Calculated properties

Co2B (I4/mcm), -0.5% uniaxial strain along [110] | PET-OMat-S (machine-learned potential) | volume 8.6 Å³/atom; vs lab value: unstrained Co2B (I4/mcm): volume = 8.85 Å³/atom (diffraction)
orthorhombic Ti$_{3}$Sn | revTPSS | volume 17.4 Å³/atom
PbB$_{2}$ZrO$_{6}$ (R-3, #148) | LDA | volume 12.0 Å³/atom
Mo2ReS4Se2 (Cm), at 4 GPa | rev-vdW-DF2 | volume 17.3 Å³/atom
Co$_{2}$Cu$_{5}$Ni$_{5}$ (C2/m, #12), (001) plane strained biaxially by -0.75% | EAM (force field) | volume 11.2 Å³/atom
Fe$_{5}$Sn$_{2}$Si (Cmmm, #65), +3% [010] uniaxial strain | r2SCAN (remark: not the ground state; doubtful: it relaxed to a cell whose proportions differ from the given one's by over 8%) | volume 14.3 Å³/atom
Zr$_{2}$WSi$_{2}$ (P4/mbm, #127) | r2SCAN | volume 17.0 Å³/atom
Sr$_{3}$Bi$_{2}$ (R-3c, #167) | HSEsol | volume 44.9 Å³/atom
C2H6Hg (P21/c), at 2 GPa | r2SCAN+D3(BJ) | volume 9.1 Å³/atom
Ag3Ir2Co5 (P3m1) | PBEsol | volume 13.1 Å³/atom
Ta$_{3}$WB$_{3}$ (R3m, #160) | PBEsol | volume 12.7 Å³/atom
MnCu$_{2}$Ga (P4/mmm, #123) | r2SCAN-L (remark: not the ground state; doubtful: it relaxed to a cell whose proportions differ from the given one's by over 8%) | volume 12.9 Å³/atom